DFT results

crystal	symmetry	system	theory	remark	result	lab value
monoclinic Ta₂Nb₃Fe	Cm	-	WC	doubtful: it includes the strain energy of another functional's geometry	enthalpy of formation -0.01 eV atom⁻¹	-
(110)-oriented tetragonal Ti₅NiGa₄ surface	P4/mmm	7.8 Å film	PBEsol	doubtful	N(E) within ~0.2 eV of EF 1.079 states/eV per atom	-
Hf3Zr3CN5	Pmm2	neutral N vacancy (site 4 of 5), 24-atom cell, from the pure elements	PET-OMAD-S (machine-learned potential)	-	ΔEf 3.44 eV	-
tetragonal Pd₄Au₅	I4/mmm	-	EAM (force field)	-	lowest ω_opt(Γ) (< 0 if imaginary) 77.38 cm^-1	-
Zr2Ir6B	Fm-3m	-	r2SCAN	-	unit-cell edge length a 8.084 Å; density 16.93 g cm⁻³; mean distance to the closest neighbouring atom 2.258 Å; average distance from Zr to its 12 nearest neighbors 2.859 Å	a = 7.99 Å (powder, X-ray diffraction)
monoclinic La₂NiPtO₆	C2/m	Bi at the Ni position (Bi_Ni), 1 in 4	SOGGA	not the ground state	net spin magnetic moment per cell 5 μ_B; maximum spin magnetic moment on a single atom 1.374 μ_B	-
MnPt7Si2	I4/mmm	(100) surface, 3.9 Å film	HSE06	not the ground state	electron work function 5.08 eV	-
(110)-oriented cubic RhNiAl₂ surface	Fm3̄m	12.4 Å film	HSE03+SOC	doubtful: it includes the strain energy of another functional's geometry	surface energy γ 1.61 J m⁻²	-
monoclinic Ca₃Ag₂Ge₄	C2/m	-	r2SCAN	-	lowest ω_opt(Γ) (< 0 if imaginary) 28.71 cm^-1	-
TiCo2Al3	P4/mmm	(110) surface, 7.9 Å film	PBEsol	-	N(E) within ~0.2 eV of EF 0.758 states/eV per atom; spin polarization around the Fermi energy -1.86 %; maximum spin magnetic moment on a single atom 0.422 μ_B	-
cubic YMnNi₄	F4̄3m	La at the Y position (La_Y), 1 in 4	r2SCAN	-	unit-cell edge length a 6.922 Å; mean distance between the dopant and its 16 nearest neighbours 2.946 Å; volumetric strain based on volume per atom 1.504 %	-
V3Al	Pm-3n	Ge substituting for Al, 25% Ge	LDA (VWN)	-	N(E) within ~0.4 eV of EF 1.473 states/eV per atom; net spin magnetic moment per cell 0.001 μ_B; maximum spin magnetic moment on a single atom 0.000 μ_B	-
triclinic Cu₂HfS₂Se	P1̄	As at the Se position (As_Se), 1 in 4	r2SCAN+SOC	-	calculated maximum bandgap in the neighbourhood of the Fermi energy 0.461 eV; calculated E_gap (HOMO-LUMO) 0.000 eV	-
monoclinic BiTeO₃I	P2₁/c	neutral vacant O site (Vac_O) (site 1 of 3), 24-atom cell	DD-r2SCANH	-	calculated maximum bandgap in the neighbourhood of the Fermi energy 3.130 eV; calculated E_gap (HOMO-LUMO) 3.130 eV	-
monoclinic ordered W₀.₄Mo₀.₆Se₂	Cm	nanosheet, 2 layers	r2SCAN+D3(BJ)	-	mean distance to the closest neighbouring atom 2.525 Å; thickness t measured between outermost atomic centres 9.857 Å; average interlayer spacing 6.534 Å	-
D03 Fe₃Ga	-	Ge at the Ga position (Ge_Ga), 1 in 8	r2SCAN	-	energy of substitution 0.22 eV	-